DFT results

## alpha-MoTe2
HSE results
calculated largest energy gap near the Fermi level: 1.189 eV
calculated energy gap between occupied and unoccupied states: 1.189 eV
experimental value: band gap = 0.83 eV (2H hexagonal)

## LaRbSiC4N8 (No. 82), Rb_i^×, 30-atom cell
DFT-LDA results
calculated largest energy gap near the Fermi level: 3.778 eV
calculated energy gap between occupied and unoccupied states: 0.000 eV